Computed values

Formula	Space group	System	experimental value	Theory	Remark	Result
Ba4Bi3	I-43d	-	-	r2SCAN+rVV10	with most of the surface rearranged	weighted surface energy of the Wulff shape 0.541 J/m²; proportion of the equilibrium particle surface occupied by the dominant facet type 40 %; ECS flatness 1; Wulff shape elongation 1; Wulff shape sphericity Ψ 0.96; energy of formation for a particle 5 nanometres in size -0.988 eV atom⁻¹
PtGa15Sn8O32	P1	(101) surface	-	r²SCAN	-	specific surface energy 0.69 J/m²
Ag2MgSiS4	Pc	-	-	HSE06	-	calculated smallest direct gap 3.27 eV; bandgap calculated with spin–orbit coupling (SOC) 3.14 eV
Cu2BeSiTe4	I-42m	-	-	HSE06	-	calculated smallest direct gap 1.05 eV; bandgap calculated with spin–orbit coupling (SOC) 0.59 eV
ErFe2Co3	P6/mmm	-	-	r²SCAN	-	G-modulus 78 GPa; elastic modulus (E) 199 GPa
LaAuO2	R-3m	-	-	r²SCAN	-	G-modulus 20 GPa; elastic modulus (E) 55 GPa
CuSn2Sb3	P-3m1	-	-	r2SCAN+rVV10	-	bulk modulus 64 GPa
NbPd6Al	P4/mmm	-	-	r²SCAN	-	volume per atom 14.9 Å3/atom
BaZr(AsO4)2	C2/m	(201) surface plane	-	r2SCAN+rVV10	-	specific surface energy 0.72 J/m²
A15 V3Ir	Pm-3n	(210) surface plane	-	r2SCAN+rVV10	-	WF 4.46 eV
monoclinic KCrF3	-	-	-	r2SCAN+U	-	calculated E_gap 2.10 eV
Ba3Bi2O	Cmcm	-	-	r2SCAN+rVV10	-	density 6.67 g/cc; E_compound − E_competing phases 58 meV atom⁻¹; cohesion energy 4.09 eV atom⁻¹; DOS at EF 0.19 per eV per atom
LiMgPt2Al2	P-3m1	(10-10) surface plane	-	r²SCAN	-	WF 3.04 eV
CoCN2	P63/mmc	oxygen interstitial (O_{i})	-	r²SCAN	with a doubt in its output	binding energy of a single interstitial O atom -0.60 eV
Mn9Ga7	P4mm	-	-	r²SCAN	-	volume per atom 14.1 Å3/atom
Zr4CoCu	I422	(211) surface	-	r²SCAN	-	specific surface energy 1.74 J/m²
TiNb7Si8O32	I-42m	-	-	HSE06	-	volume per atom 10.5 Å3/atom
Ba3Cd9In2	Immm	-	-	r²SCAN	-	G-modulus 14 GPa; elastic modulus (E) 38 GPa
SrMg5Ge2	Immm	-	-	r²SCAN	-	G-modulus 36 GPa; elastic modulus (E) 86 GPa
NaLi6Au5	Immm	compare: mixture	-	LDA	-	V0 (LDA) 14.42 Å3/atom; E_f (LDA) -0.475 eV atom⁻¹
Y4Zr3O12	P-1	-	-	r2SCAN+rVV10	-	bulk modulus 172 GPa
AgSc8In7F48	R-3	-	-	r²SCAN	-	ΔEf -3.42 eV atom⁻¹
Cu2GaAlO4	P-3m1	-	-	r²SCAN	-	volume per atom 10.4 Å3/atom
Tm4PtGe3	Pmm2	(001) surface plane	-	r²SCAN	on the first side of (001), next to Ge and Tm	Ea(N2(g) dissociative adsorption, r2SCAN) 0.74 eV
Y3TaN4	Cmmm	-	-	PBEsol	-	ΔEf -1.71 eV atom⁻¹
Cu2HfTe3	C2/m	-	volume = 24.42 Å³/atom (diffraction)	r2SCAN+rVV10	-	volume per atom 24.5 Å3/atom
Pb8ZrTi7O32	Fmm2	-	-	HSE06	-	volume per atom 12.1 Å3/atom
NaTaN2	I-42d	neutral nitrogen vacancy defect (VN)	-	r²SCAN	-	vacancy-induced change in total magnetic moment 1 μB
CuC4H4O4·H2O	Pmn21	-	-	r2SCAN+U+rVV10	-	calculated E_gap 2.32 eV
rock-salt LaAs	Fm-3m	-	cohesive energy = 1039 kJ/mol (heats of formation)	r²SCAN	-	density 5.96 g/cc; cohesion energy 5.24 eV atom⁻¹
Li2Si3O7	Pbcm	-	-	G0W0@r2SCAN	-	calculated G0W0 band gap 9.10 eV
Ni5InAl4	P4/mmm	(001) surface, no spin	-	r²SCAN	-	WF 3.96 eV